Calculated properties

With HSE06@PBE, we obtain for SnSi7 [Amm2] (remark: doubtful: the step to a band edge, which was taken from another method's bands, may not hold here) a computed band gap of 0.71 eV.
With hybrid DFT (HSE06), we obtain for VSTe [#156] a computed band gap of 0.00 eV.
With PBE0, we obtain for Mg3As2O8 [#14] (keeping the Mg3P2O8 lattice) a computed band gap of 6.50 eV.
Calculations on AlLuSc2O6 [#187] (at 3 GPa) with DFT (r2SCAN) yield a computed band gap of 3.99 eV.
Calculations on ε-FeSi [P213] (-0.8% uniaxial strain along [111]) with HSE03 (remark: doubtful: the step to a band edge, which was taken from another method's bands, may not hold here) yield a computed band gap of 1.21 eV. Measurements on unstrained FeSi (P213) find a band gap of 0.06 eV (electrical transport).
Calculations on MgSnO2 [P4mm] with HSE06@PBE yield a computed band gap of 2.23 eV.
Calculations on AgLiGeO3 [#25] (uniaxial strain ∥ [001]: +0.5%) with HSE06@PBE yield a computed band gap of 1.94 eV.
With hybrid DFT (HSE06), we obtain for ZnMnTe2 [#8] a computed band gap of 2.24 eV. In the lab, ZnMnTe2 (alloy, F-43m) shows an optical gap of 2.0 eV (UV-vis-NIR absorption edge).
With revPBE, we obtain for HgMg3 [#194] a computed band gap of 0.00 eV. In the lab, it shows a band gap of 0 eV (hP8 (Na3As), a metal, no gap).
With DFT-PBE, we obtain for ZnSiN2 [#160] (biaxial ε∥ = +1.5%, (0001) plane) a computed band gap of 0.45 eV.
Calculations on a sheet of HfSeTe with LDA (VWN) yield a computed band gap of 0.00 eV.
With HSE06@PBE, we obtain for AlNO4 [#152] a computed band gap of 7.85 eV.